Computed values

With HSEsol, we obtain for Mg2Sn2SbPAs2 [P1] (1 + 1 superlattice) a computed bandgap of 1.13 eV. Calculations on BaPd2Ga [R-3m, no. 166] with DFT (r2SCAN) (remark: doubtful) yield a c lattice constant of 16.77 angstrom. With hybrid DFT (HSE06), we obtain for KNaCu2TeSe [P3m1] (1 + 1 superlattice) a hole eff. mass (directional harmonic avg.) of 0.256 m₀. Calculations on Heusler TiCo2Sn with DFT (PBEsol) yield a density of states within about 0.4 eV of the Fermi energy of 0.551 states/eV per atom, a spin polarization ratio near the Fermi energy of 0.49 % and a maximum site-projected spin moment of 1.031 μ_B. In experiments on TiCo2Sn (Fm-3m), the ordered moment is 1.03 μB (for Co, Moment per Co). Calculations on AuO [C2/m] with HSE06+D3(BJ) yield a median ħω of optical transitions of 3.269 eV. Calculations on Ti2MgZnGa2 [P-6m2] (1 + 1 superlattice) with PET-MAD-S 1.6 (machine-learned potential) yield a cell volume per atom of 16.1 Å3/atom. Calculations on BaSrSn2N4 [I-4] (1 + 1 superlattice) with PET-OMat-S (machine-learned potential) yield a cell volume per atom of 18.5 Å3/atom. Calculations on Ti3Sb [Cmcm, no. 63] with WC yield an enthalpy of formation of -0.40 eV atom⁻¹. Calculations on MgPb2SnS4 [C2/m] with DFT (PBEsol) yield a cell volume per atom of 23.2 Å3/atom. Calculations on Ta2GaC [R3m, no. 160] with PBEsol+SOC yield a computed bandgap of 0.00 eV. With hybrid DFT (HSE06), we obtain for LaFeGe [P4/nmm, no. 129] an enthalpy of formation of -0.10 eV atom⁻¹. Calculations on Rb6TeSe5 [P31m, no. 157] with rMGGAC yield an E_onset (α = 10 μm⁻¹) of 3.739 eV, a spectral reflectance at 589 nm of 10.23 %, a refractive index at 589 nm of 1.941, an extinction coefficient at 589 nm of 0.014, a refractive index at 193 nm of 2.325 and an extinction coefficient at 193 nm of 1.060. With DFT (LDA), we obtain for Cs2Al2BiAsH2 [P3m1, no. 156] (m/n superlattice, m = 1, n = 1) a G_Hill of 19.60 GPa, a Young's modulus (Voigt–Reuss–Hill average) of 49.16 GPa, an elastic stiffness c11 of 74.32 GPa, an elastic stiffness c12 of 22.98 GPa, an elastic stiffness c13 of 18.65 GPa and an elastic stiffness c33 of 42.56 GPa. Calculations on AuRhS2 [P2/c] with HISS yield a cell volume per atom of 18.3 Å3/atom. With DFT (PBEsol), we obtain for Co2NiCuAl2In2 [Pmm2, no. 25] (m/n superlattice, m = 1, n = 1) a density of 8.053 g/cm^3, an average nearest-neighbour interatomic distance of 2.573 angstrom, a length of lattice vector a of 3.018 angstrom, a b-axis lattice constant of 4.220 angstrom, a c lattice constant of 8.480 angstrom and an avg. distance from Al to its 8 NNs of 2.598 angstrom. Calculations on CsRbMgCdSb2 [Pm, no. 6] (m/n superlattice, m = 2, n = 2) with DFT (r2SCAN) yield an avg. distance from Mg to its 4 NNs of 2.948 angstrom and an avg. distance from Cd to its 4 NNs of 2.974 angstrom.